Calculated properties

At the HSEsol level, cubic AlIn3P4 (P-43m, #215) (on the lattice of AlIn3As4) shows a calculated smallest direct gap of 1.022 eV. As measured, AlIn3P4 (alloy, P63mc) has a band gap of 2.05 eV (nanostructure, 300 K, cathodoluminescence).

At the HSE06@PBE level, SnSi7 (P-43m) (+0.5% uniaxial strain along [110]) shows a calculated smallest direct gap of 0.709 eV.

According to rev-vdW-DF2, HfSn3S7Se (P3m1) (at 1.5 GPa) has a calculated smallest direct gap of 1.166 eV.

At the r2SCANh level, tetragonal Pb2ZrTiO6 (PZT 50/50) (P4/mmm, #123) shows a calculated smallest direct gap of 2.688 eV.

At the r²SCAN level, wurtzite indium antimonide (P63mc, #186) (-0.75% uniaxial strain along [1-100]) (remark: doubtful: the gap is so narrow that the bands may be crossed or inverted) shows a calculated smallest direct gap of 0.030 eV. In the lab, unstrained InSb (F-43m) shows a band gap of 0.16 eV.

According to HSE06@PBE, CdI2-type hafnium diselenide (-1.5% biaxial strain in the (0001) plane) has a calculated smallest direct gap of 2.038 eV. Measurements on unstrained HfSe2 (1T, P-3m1) find a smallest direct gap of 2.02 eV (reflectivity).

According to PBE+D3(BJ), an ultrathin sheet of InGaSe2 (on the lattice of InGaS2) has a calculated smallest direct gap of 1.764 eV.

According to HSE06@PBE, orthorhombic SnGeO4 (Cmmm, #65) (+1.5% uniaxial strain along [100], other dimensions held) has a calculated smallest direct gap of 2.154 eV.